formula & symmetry & system & method & remark & result & measured \\
\hline
TaYGe & P4/nmm, tetragonal & - & r²SCAN & - & mass density 8.98 g/cm³; energy above the convex hull of competing phases 4 meV atom⁻¹; energy of cohesion 6.02 eV atom⁻¹; electronic DOS g(EF) 0.31 per eV per atom & - \\
Re2N & P6_3/mmc, hexagonal & - & PBEsol & - & net magnetization 0.00 μ_B/atom & - \\
Pb2TiO9As2 & P2_1/c, monoclinic & - & HSE06 & - & theoretical band gap 4.10 eV & - \\
BiAl2Sb & P-4m2, tetragonal & - & HSE06 & - & theoretical band gap 1.24 eV & - \\
BaMo2O12As2 & P2_1/c, monoclinic & - & r²SCAN & - & a-axis lattice thermal conductivity at 300 K (r2SCAN, phonon BTE) 2.63 W m-1 K-1; κ_lat,b (300 K, BTE, r2SCAN) 1.43 W m-1 K-1; κL,c(300 K) from DFT (r2SCAN) + phonon BTE 1.26 W m-1 K-1; phonon mean free path at 50% cumulative lattice thermal conductivity at 300 K (BTE, r2SCAN) 7.5 nm; isotopically pure average lattice thermal conductivity at 300 K (r2SCAN, BTE) 1.77 W m-1 K-1; four-phonon contribution to the total scattering rate of heat-carrying phonons at 300 K (BTE, r2SCAN) 14.5 % & - \\
B1 PbTe & - & - & r2SCAN+rVV10 & - & average volume per atom 34.2 Å³ per atom & volume = 33.90 Å³/atom (diffraction) \\
CoPSe & Pbca, orthorhombic & - & strained cells' levels (r2SCAN, without spin-orbit coupling) & - & deformation potential E_def of the valence band 1.9 eV & - \\
Be3HgTe4 & P-43m, cubic & temperature: 300, mass of: Hg, mass: 112.4 & Boltzmann equation in r2SCAN, with Hg's mass set to 112.4 & - & Tr(κph)/3 at T = 300 K from the phonon Boltzmann equation at the r2SCAN level, with one atomic species assigned a different mass 8.18 W m-1 K-1; maximum directional κL at 300 K from the r2SCAN phonon Boltzmann transport equation with one element's mass modified 8.18 W m-1 K-1; smallest principal component of the lattice thermal conductivity tensor at 300 K from the Boltzmann transport equation with r²SCAN and a modified mass for one element 8.18 W m-1 K-1; κ_lat anisotropy ratio (max/min) at 300 K from the r2SCAN phonon BTE with mass substitution on a single element 1.00; r2SCAN BTE isotope-pure κph at T = 300 K, averaged over directions, with one element assigned a different mass 8.54 W m-1 K-1; mean relative phonon linewidth at 300 K (BTE, r2SCAN, one element's mass changed) 1.02 % & - \\
monoclinic Nb2SrO6 & - & - & r2SCAN, at 300 K with vibrations & - & V(300 K) from r2SCAN with phonon contributions 13.35 Å³ per atom & volume = 13.18 Å³/atom (diffraction) \\
CuGePS & R3m, rhombohedral & - & r²SCAN & - & mass density 4.42 g/cm³; energy above the convex hull of competing phases -13 meV atom⁻¹; energy of cohesion 3.82 eV atom⁻¹; electronic DOS g(EF) 0.02 per eV per atom & - \\
InAuCa2 & Fm-3m, cubic & - & r²SCAN & - & rigidity modulus 20 GPa; tensile modulus 52 GPa & - \\
Ti2CAs (10-11) surface & P6_3/mmc, hexagonal & - & r²SCAN & - & surface energy per unit area 1.72 J/m² & - \\
Al2SiTe & Pna21 & (120) surface & r²SCAN & - & surface energy per unit area 0.65 J/m² & - \\
In3BiS4 & Cc, monoclinic & - & HSE06+D3 & - & formation enthalpy -0.50 eV atom⁻¹ & - \\
spinel Cr2CdO4 & - & - & r2SCAN+U & - & mass density 5.81 g/cm³; energy above the convex hull of competing phases -42 meV atom⁻¹ & density = 5.89 g/cm³ (spinel, X-ray density) \\
V2Ca3O8 & C2/m, monoclinic & - & HSE06 & - & theoretical minimum direct band gap 5.33 eV; mass density 3.41 g/cm³; energy above the convex hull of competing phases 10 meV atom⁻¹ & V2Ca3O8 (II, trigonal, R3c): density = 3.172 g/cm³; V2Ca3O8 (R3c): optical gap = 3.5 eV (fundamental absorption boundary, optical absorption) \\
InZnON & Pca2_1, orthorhombic & - & r²SCAN & - & net magnetization 0.00 μ_B/atom & - \\
MoBa3O6 & P2_1/c, monoclinic & - & r²SCAN & - & mass density 5.94 g/cm³; energy above the convex hull of competing phases 22 meV atom⁻¹; energy of cohesion 5.65 eV atom⁻¹ & - \\
Co3S4 & Fd-3m, cubic & - & Meep, on r2SCAN with the gap of HSE06 & - & wire-grid polarizer extinction ratio at 248 nm 38.3 dB; WGP transmittance at 248 nm 43 % & - \\
Sc5Sb4Se & Immm, orthorhombic & - & Eliashberg theory (on r2SCAN's linear response, with PBEsol's spin-orbit correction) & - & thermodynamic critical field Hc at 0 K 0 mT & - \\
IrLa4Se3 & R-3m, rhombohedral & - & r2SCAN+rVV10 & - & CIELAB a* − b* 4.1 & - \\
antiperovskite InEr3N & - & - & r²SCAN & - & formation enthalpy -1.21 eV atom⁻¹ & - \\
Bi3Sc4Se (01-15) surface & R-3m, rhombohedral & - & r²SCAN & - & surface energy per unit area 0.59 J/m² & - \\
Cu2ThSi2 (116) surface & I4/mmm, tetragonal & - & r²SCAN & - & WF 3.90 eV & - \\
V2ScO6 & Cm, monoclinic & - & Boltzmann equation in r2SCAN+U & without scattering by spins & lattice thermal conductivity anisotropy κ_max/κ_min at 300 K (r2SCAN+U, BTE) 2.35; lattice thermal conductivity along the least conductive direction at 300 K (BTE, r2SCAN+U) 1.52 W m-1 K-1; mean phonon thermal conductivity κph at 300 K calculated using r2SCAN with a Hubbard U correction 2.90 W m-1 K-1 & - \\
Rh2TeO6 & Pnnm, orthorhombic & - & r2SCAN+U & - & κL along a at 300 K (BTE, r2SCAN+U) 27.15 W m-1 K-1; b-axis κL at 300 K from the phonon BTE with r2SCAN+U 31.92 W m-1 K-1; lattice thermal conductivity along the c axis at 300 K (BTE, r2SCAN+U) 40.44 W m-1 K-1; phonon thermal conductivity κph in the direction where it is highest, from the Boltzmann equation with r2SCAN+U at 300 K 40.44 W m-1 K-1; thermal-conductivity-weighted median phonon mean free path Λ50 at 300 K (Boltzmann transport, r2SCAN with Hubbard U) 87.0 nm; directionally averaged isotopically pure lattice thermal conductivity κ_lat at 300 K from the Boltzmann transport equation with r²SCAN+U 33.74 W m-1 K-1 & - \\
K2S3 & Cmc2_1, orthorhombic & - & HSE06 & - & theoretical band gap 2.37 eV & - \\
Cu3Au-type Ni3Mn & - & - & r2SCAN, at 300 K with vibrations & - & V(300 K) from r2SCAN with phonon contributions 11.31 Å³ per atom & volume = 11.60 Å³/atom (diffraction) \\
Ta3SiN4 & Pm-3m, cubic & - & r2SCAN, from the optical spectrum & - & plasma frequency of the Drude term 8.97 eV & - \\
kesterite SnZnCuAgSe4 (101) surface & - & - & r²SCAN & - & surface energy per unit area 0.34 J/m² & - \\
Ga3Cs5Se7 & C2/m, monoclinic & - & r2SCAN+rVV10 & - & rigidity modulus 7 GPa; tensile modulus 18 GPa & - \\
RhNiTeO6 & P4_2nm, tetragonal & - & r2SCAN+U & - & rigidity modulus 96 GPa; tensile modulus 250 GPa & - \\